We ran LAK on orthorhombic BiNbO4 (bismuth niobate) (Cmc2_1) and found that its computed E_g is 2.87 eV. In experiments on BiNbO4 (phase not stated), the band gap is 3.5 eV. We ran HSE06 on trigonal Sn2NiF6 (P-3) (moments aligned ferromagnetically) and found that its computed E_g is 4.58 eV. When BaSrMnSbO6 (F-43m) is calculated with mBEEF, the computed E_g is 0.00 eV. When tetragonal AgH4WNS4 (I-4) is calculated with DD-RSH-CAM, the computed E_g is 3.11 eV. When Ta2O5 (C2/m) (-1.5% biaxial strain in the (010) plane) is calculated with LAK, the computed E_g is 3.94 eV. In experiments on unstrained Ta2O5 (Amm2), the band gap is 4.0 eV (powder, diffuse reflectance). When rhombohedral Co3Cu2AgIn2 (R3m) is calculated with HSE06, the computed E_g is 0.00 eV. When tetragonal Y2Ni3SnGe4 (P-4m2) (using the Y2Ni3AlGe4 cell parameters) is calculated with AM05, the computed E_g is 0.00 eV. When cubic NbPt3 (Pm-3m) is calculated with r2SCAN+SOC, the computed E_g is 0.00 eV.